Simulation summary

Q: What does r2SCAN give for La4TiAsTe2 (space group No. 10)?
A: The V/N is 33 Å3/atom.

Task: estimate the PBEsol result for VFe5S8 (space group Pm) (at 10 GPa).
Answer: V/N 13 Å3/atom

Q: What does PBEsol give for Na5CuN2 (space group No. 139) (uniaxial strain ∥ [001]: -0.5%)?
A: The V/N is 23 Å3/atom.

Q: What does PBEsol give for LaAu2Li2 (space group No. 139) ((001) plane strained biaxially by -0.8%)?
A: The V/N is 20 Å3/atom.

Task: estimate the r2SCAN result for BaRu2Ga5 (space group No. 71).
Answer: V/N 21 Å3/atom

Q: What does HISS give for ScGe2 (space group No. 63) ((001) plane strained biaxially by -2.4%)?
A: The V/N is 17 Å3/atom.

Task: estimate the r2SCAN result for VCo4Ga3 (space group No. 65) (ordered, space group Cmmm, 33% unlike pairs).
Answer: V/N 12 Å3/atom

Q: What does r²SCAN+D3(BJ) give for tetragonal CHN (space group I4mm)?
A: The V/N is 12 Å3/atom.

Task: estimate the HSE06+D3 result for C7H8Cl2O4 (space group No. 5).
Answer: V/N 11 Å3/atom
When C7H8Cl2O4 (C2) is measured, the volume is 11.42 Å³/atom (100 K, diffraction).

Task: estimate the PET-OMat-S (machine-learned potential) result for NiAgIr6 (space group No. 123).
Answer: V/N 14 Å3/atom

Q: What does PBEsol give for In3Ga2N3Sb2 (space group Imm2)?
A: The V/N is 19 Å3/atom.

Task: estimate the SevenNet-0 (machine-learned potential) result for Zn2HfPbO6 (space group R3).
Answer: V/N 12 Å3/atom